BaCaZn2Sn2 (Imm2) by r2SCAN meta-GGA → atomic volume 29 A^3/atom
OsCr2 (Fd-3m) by PET-OMat-S (machine-learned potential) → atomic volume 12 A^3/atom
CdSnSe2 (P4/mmm) by DFT (PBEsol) → atomic volume 24 A^3/atom
PbAgLiN2 (P-4m2) by DFT-LDA → atomic volume 15 A^3/atom
MnSe (manganese selenide) (P63/mmc) by SOGGA (remark: not the ground state) → atomic volume 17 A^3/atom; vs observed: MnSe (P63mc): volume 24.70 Å³/atom (diffraction)
V5Sr2Ba3O14 (P1) by PBE+U → atomic volume 15 A^3/atom
HgBr2 (mercuric bromide) (Cmc21), external pressure of 1.5 GPa by r2SCAN+D3(BJ) (remark: doubtful) → atomic volume 29 A^3/atom; vs observed: HgBr2 (Cmc21) at ambient pressure: volume 32.73 Å³/atom (diffraction)
Al3Mo13 (Amm2) by MACE-MPA-0 (machine-learned potential) → atomic volume 16 A^3/atom
AlIr2Nb (Fm-3m) by DFT-LDA → atomic volume 15 A^3/atom
Mg4Hg2SeTe5 (P3m1) by DFT (PBEsol) → atomic volume 33 A^3/atom
Al3InPAs3 (P3m1) by AM05 → atomic volume 24 A^3/atom
Bi2GeO5 (Cmc21), (001) biaxial strain, ε = -3% by r2SCAN meta-GGA → atomic volume 14 A^3/atom; vs observed: unstrained Bi2GeO5 (Cmc21): volume 14.46 Å³/atom (diffraction)
AgBi2Sb (Pmmm) by MACE-MPA-0 (machine-learned potential) → atomic volume 30 A^3/atom
ordered Hg0.5Mg0.5S (R3m) by AM05 → atomic volume 25 A^3/atom
Ga3In2As3Sb2 (R3m), uniaxial strain ∥ [0001]: +0.75% by optPBE-vdW → atomic volume 29 A^3/atom
NiPdPtCr (P2/m) by SevenNet-l3i5 (machine-learned potential) → atomic volume 14 A^3/atom